Formula & Space group & Case & experimental value & Functional & Remark & Result \\
\hline
AlB2-type TaB$_{2}$ & P6/mmm & - & - & r2SCAN & - & elastic constant C13 208.7 GPa; elastic constant C33 465.8 GPa; elastic constant C44 215.8 GPa; Poisson's ratio (Hill average) 0.235; longitudinal speed of sound in a polycrystal 6.919 km/s; transverse speed of sound in a polycrystal 4.072 km/s \\
InGaS2 & R3m & - & - & PBE+D3(BJ) & - & elastic constant C13 11.50 GPa; elastic constant C33 36.42 GPa; elastic constant C44 11.58 GPa \\
tetragonal TaHfC$_{2}$ & P4/mmm & using the TiTaC$_{2}$ cell parameters & - & r2SCAN & - & elastic constant C13 169.9 GPa; elastic constant C33 948.9 GPa; elastic constant C44 225.0 GPa; Poisson's ratio (Hill average) 0.232; longitudinal speed of sound in a polycrystal 7.301 km/s; transverse speed of sound in a polycrystal 4.315 km/s \\
tetragonal NbHfC$_{2}$ & P4/mmm & using the TaNbC$_{2}$ cell parameters & - & PBE & - & elastic constant C13 131.9 GPa; elastic constant C33 765.1 GPa; elastic constant C44 190.0 GPa; Drude plasma energy (mean over directions) 6.246 eV; Drude plasma energy (in the basal plane) 6.035 eV; Drude plasma energy (along c) 6.647 eV \\
trigonal Al$_{3}$P$_{2}$As & P3m1 & - & - & PBEsol+D3(BJ)-ATM & - & elastic constant C13 47.51 GPa; elastic constant C33 162.6 GPa; elastic constant C44 38.21 GPa \\
trigonal ZrSeTe & P3m1 & - & - & PBE+D3(BJ) & - & elastic constant C13 12.74 GPa; elastic constant C33 51.37 GPa; elastic constant C44 18.03 GPa; Poisson's ratio (Hill average) 0.205 \\
tetragonal Tl$_{2}$IBr & P4/mmm & - & - & PBEsol & - & elastic constant C13 5.17 GPa; elastic constant C33 47.45 GPa; elastic constant C44 2.78 GPa \\
trigonal SnSiC$_{2}$ & P3m1 & - & - & PBEsol & - & elastic constant C13 61.74 GPa; elastic constant C33 421.0 GPa; elastic constant C44 92.40 GPa; Poisson's ratio (Hill average) 0.220; Vickers hardness (empirical estimate) 17.71 GPa; longitudinal speed of sound in a polycrystal 7.745 km/s \\
CsNaPb2F6 & R3 & - & - & PBE & - & elastic constant C13 25.24 GPa; elastic constant C33 37.80 GPa; elastic constant C44 15.13 GPa; Poisson's ratio (Hill average) 0.351; longitudinal speed of sound in a polycrystal 2.933 km/s; transverse speed of sound in a polycrystal 1.407 km/s \\
In2PAs & P-4m2 & - & - & LDA & doubtful & elastic constant C13 46.19 GPa; elastic constant C33 83.05 GPa; elastic constant C44 35.37 GPa \\
In2AlP2As & P3m1 & - & - & PBEsol & - & elastic constant C13 38.43 GPa; elastic constant C33 130.3 GPa; elastic constant C44 28.65 GPa; Poisson's ratio (Hill average) 0.290; Vickers hardness (empirical estimate) 5.019 GPa; longitudinal speed of sound in a polycrystal 5.029 km/s \\
tetragonal Zn$_{2}$HfBa & P4/mmm & - & - & PBEsol & - & elastic constant C13 47.64 GPa; elastic constant C33 97.89 GPa; elastic constant C44 33.52 GPa; Poisson's ratio (Hill average) 0.279; longitudinal speed of sound in a polycrystal 3.435 km/s; transverse speed of sound in a polycrystal 1.903 km/s \\
ZnSiN2 & P3m1 & - & - & PBE & - & elastic constant C13 76.82 GPa; elastic constant C33 367.4 GPa; elastic constant C44 72.17 GPa \\
Zn4Se3Te & P3m1 & - & - & PBEsol & - & elastic constant C13 34.72 GPa; elastic constant C33 116.8 GPa; elastic constant C44 21.94 GPa; Poisson's ratio (Hill average) 0.307; longitudinal speed of sound in a polycrystal 4.173 km/s; transverse speed of sound in a polycrystal 2.203 km/s \\
tetragonal Ru$_{2}$NbTi & P4/mmm & - & - & PBEsol & - & elastic constant C13 204.2 GPa; elastic constant C33 334.2 GPa; elastic constant C44 86.74 GPa \\
TiTaC2 & P4/mmm & - & - & r2SCAN & - & elastic constant C13 125.2 GPa; elastic constant C33 671.0 GPa; elastic constant C44 210.6 GPa; Poisson's ratio (Hill average) 0.200; longitudinal speed of sound in a polycrystal 7.892 km/s; transverse speed of sound in a polycrystal 4.833 km/s \\
trigonal NbS$_{2}$ & P$\bar{3}$m1 & - & - & PBE+D3(BJ) & - & elastic constant C13 12.59 GPa; elastic constant C33 67.79 GPa; elastic constant C44 24.49 GPa \\
trigonal Al$_{2}$Ga$_{3}$InP$_{6}$ & P3m1 & - & - & PBE & - & elastic constant C13 36.13 GPa; elastic constant C33 155.1 GPa; elastic constant C44 39.48 GPa; Poisson's ratio (Hill average) 0.248; Vickers hardness (empirical estimate) 6.814 GPa; longitudinal speed of sound in a polycrystal 6.129 km/s \\
rhombohedral Ga$_{7}$P$_{6}$As & R3m & - & - & LDA & - & elastic constant C13 41.08 GPa; elastic constant C33 180.3 GPa; elastic constant C44 48.66 GPa; Poisson's ratio (Hill average) 0.241; Vickers hardness (empirical estimate) 8.274 GPa; longitudinal speed of sound in a polycrystal 6.020 km/s \\
tetragonal GaKF$_{4}$ & I$\bar{4}$m2 & - & - & LDA & - & elastic constant C13 24.99 GPa; elastic constant C33 49.93 GPa; elastic constant C44 21.16 GPa \\
tetragonal SnMgN$_{2}$ & I$\bar{4}$2d & - & - & PBE & - & elastic constant C13 102.2 GPa; elastic constant C33 166.4 GPa; elastic constant C44 94.36 GPa; Poisson's ratio (Hill average) 0.287; longitudinal speed of sound in a polycrystal 6.356 km/s; transverse speed of sound in a polycrystal 3.471 km/s \\
HfNbCN & P4/mmm & - & - & PBEsol & - & elastic constant C13 105.7 GPa; elastic constant C33 732.0 GPa; elastic constant C44 164.3 GPa; Poisson's ratio (Hill average) 0.227; longitudinal speed of sound in a polycrystal 7.152 km/s; transverse speed of sound in a polycrystal 4.250 km/s \\
wurtzite AlSb & - & - & AlSb (F-43m): Poisson's ratio = 0.268 (isotropic average of measured elastic constants), Knoop hardness = 4 GPa, longitudinal speed of sound = 4.91 km/s & PBEsol & - & elastic constant C13 27.32 GPa; elastic constant C33 110.1 GPa; elastic constant C44 22.44 GPa; Poisson's ratio (Hill average) 0.279; Vickers hardness (empirical estimate) 4.227 GPa; longitudinal speed of sound in a polycrystal 4.654 km/s \\
rhombohedral LuRbAsI & R3m & - & - & PBEsol & - & elastic constant C13 15.68 GPa; elastic constant C33 48.22 GPa; elastic constant C44 14.88 GPa; Poisson's ratio (Hill average) 0.262; longitudinal speed of sound in a polycrystal 2.947 km/s; transverse speed of sound in a polycrystal 1.674 km/s \\